r2SCAN+rVV10 shifted to the HSE06 gap run on Br3CdClCs2 (No. 71) finished: RI (long-wavelength limit) = 1.77, high-frequency dielectric constant = 3.12, 589 nm refractive index = 1.81, birefringence in the long-wavelength limit = 0.033, birefringence at 589 nm = 0.038, ν_d = 28
r2SCAN+rVV10 shifted to the HSE06 gap run on InLiP2Se6 (No. 5) finished: refractive index along c* at a wavelength of 589 nm = 2.56, b-axis refractive index at 589 nm = 3.04, index of refraction for a-polarized light (589 nm) = 3.04
r2SCAN+U shifted to the HSE06 gap run on F7MnYb (No. 4) finished: RI (long-wavelength limit) = 1.57, high-frequency dielectric constant = 2.45, 589 nm refractive index = 1.58, birefringence in the long-wavelength limit = 0.026, birefringence at 589 nm = 0.027, ν_d = 58
r2SCAN run on IrO6Ra2Y (No. 225) finished: mean Bader atomic volume of radium = 24.8 Å^3, mean Bader atomic volume of yttrium = 11.9 Å^3, mean Bader atomic volume of iridium = 11.2 Å^3, mean Bader atomic volume of oxygen = 13.0 Å^3
r2SCAN + spin-orbit coupling run on Cl4LiY (No. 88) finished: hole-band spin splitting = 0.00 meV, spin-splitting parameter α of the valence band = 0.00 eV Å, magnitude of the conduction-band spin splitting = 0.00 meV, coefficient α of the linear-in-k spin splitting in the conduction band = 0.00 eV Å
r2SCAN run on Ga3NiTi12 (No. 47) finished: E_f = -0.3 eV atom⁻¹
r2SCAN+rVV10 run on Tl2Pa3Se8 (C2/m) finished: E_f = -1.3 eV atom⁻¹
HSE06 run on BiPPt4 (No. 12) finished: calculated energy band gap = 0.0 eV
r2SCAN+U run on F4MgNi (No. 109) finished: Néel point = 15 K, magnetic transition temperature from mean-field theory (MFT) = 28 K, Weiss constant θ = -37 K, bandwidth of spin-wave excitations = 7.6 meV, maximum magnon velocity = 2.4 km/s, slowest spin-wave velocity v_sw = 1.3 km/s
r2SCAN+rVV10 run on Se4SnZn2 (No. 111) finished: modulus of rigidity = 25.2 GPa, E-modulus = 63.9 GPa, transverse contraction ratio = 0.27, mass per unit volume = 5.36 g/cc, bulk modulus of elasticity = 46.2 GPa, universal elastic anisotropy index = 1.2
r2SCAN run on BaBi3Pd5 (No. 63) finished: ⟨q_Bader⟩(Ba) = 1.34 e, ⟨q_Bader⟩(Pd) = -0.38 e, ⟨q_Bader⟩(Bi) = 0.19 e
r2SCAN run on Au4CaMgZn2 (No. 166) finished: volume-specific absorption cross-section σ_abs/V of a small sphere in H₂O (400–700 nm) = 21 μm²/μm³, volume-specific absorption cross-section σ_abs/V of a small sphere in H₂O (700–1350 nm) = 2.3 μm²/μm³
r2SCAN run on InNb5 (No. 65) finished: closest Nb–Nb contact distance = 2.81 Å, first-neighbor distance r(Nb–In) = 2.91 Å
HSE06 run on Ca5N6Si2 (No. 12) finished: calculated minimum direct band gap = 3.76 eV, bandgap calculated with spin–orbit coupling (SOC) = 3.72 eV
HSE06 run on Na3CaB5O10 (P-1) finished: calculated minimum direct band gap = 6.35 eV, bandgap calculated with spin–orbit coupling (SOC) = 6.24 eV
r2SCAN run on AlIrLa (No. 62) finished: electric field gradient V_zz at La = -6.98 ×10²¹ V/m², La quadrupolar asymmetry parameter η_Q = 0.52, magnitude of e²qQ/h at the La site = 34.7 MHz, highest ν_NQR(La) = 7.23 MHz, electric field gradient V_zz at Al = -2.31 ×10²¹ V/m², Al quadrupolar asymmetry parameter η_Q = 0.60
r2SCAN+rVV10 run on BaCoGa (No. 129) finished: imaginary part of the interband dielectric function at 0.5 eV = 24, imaginary part of the interband dielectric function at 0.75 eV = 24, imaginary part of the interband dielectric function at 1 eV = 21, imaginary part of the interband dielectric function at 1.25 eV = 19, imaginary part of the interband dielectric function at 1.5 eV = 18, imaginary part of the interband dielectric function at 2 eV = 12
r2SCAN+U+rVV10 run on Cl4FeSn (No. 14) finished: ⟨q_Bader⟩(Fe) = 1.37 e, ⟨q_Bader⟩(Sn) = 1.37 e, ⟨q_Bader⟩(Cl) = -0.68 e
r2SCAN run on BiFeSc4 (No. 15) finished: Sc 3d partial density of states at the Fermi level per eV per Sc atom = 0.54, Fe 3d partial density of states at the Fermi level per eV per Fe atom = 0.40, Bi 6s partial density of states at the Fermi level per eV per Bi atom = 0.011, Bi 6p partial density of states at the Fermi level per eV per Bi atom = 0.11
r2SCAN run on Ba2Ag4AuZn3 (P-4m2) finished: total DOS at the Fermi energy calculated with SOC = 0.45 per eV per atom
HSE06 run on CaF8Y2 (No. 42) finished: calculated energy band gap = 9.5 eV
GW (G0W0@r2SCAN) run on MgGe2O5 (P-1) finished: calculated energy band gap = 5.6 eV
r2SCAN run on Mg3MnNi2 (No. 227) finished: E_f = -0.2 eV atom⁻¹
r2SCAN run on GaScZn11 (No. 12) finished: elastic modulus c46 = -0.2 GPa
r2SCAN run on Ag6Au2Pd3 (No. 2) finished: total DOS at the Fermi energy calculated with SOC = 0.26 per eV per atom
r2SCAN run on NiZn2 (No. 62) finished: number of electrons in occupied 3d states per Ni atom = 9.1, occupied Ni 3d band center relative to the Fermi level = -1.77 eV, number of electrons in occupied 3d states per Zn atom = 10, occupied Zn 3d band center relative to the Fermi level = -7.69 eV
r2SCAN+rVV10 run on C20H14Br4N6O6 (No. 2) finished: formation energy relative to the convex hull = 332 meV per atom, cohesion energy = 4.95 eV atom⁻¹, mass per unit volume = 2.22 g/cc
r2SCAN shifted to the HSE06 gap run on Cl6Li2Np (No. 136) finished: RI (long-wavelength limit) = 1.77, high-frequency dielectric constant = 3.14, 589 nm refractive index = 1.80, birefringence in the long-wavelength limit = 0.029, birefringence at 589 nm = 0.031, ν_d = 32
r2SCAN run on Mg5In4 (I4/mmm) finished: mean atomic volume = 23 Å³/atom
r2SCAN run on Nb2TaTi (No. 123) finished: first-neighbor distance r(Ta–Nb) = 2.85 Å, first-neighbor distance r(Ti–Nb) = 2.85 Å
r2SCAN run on CaPb3 (Pm-3m) finished: mean atomic volume = 30 Å³/atom [experiment: volume = 29.25 Å³/atom (diffraction)]
r2SCAN run on MoNb4Ru3 (No. 47) finished: average interband dielectric loss factor ε″ over the 800–2500 nm band = 46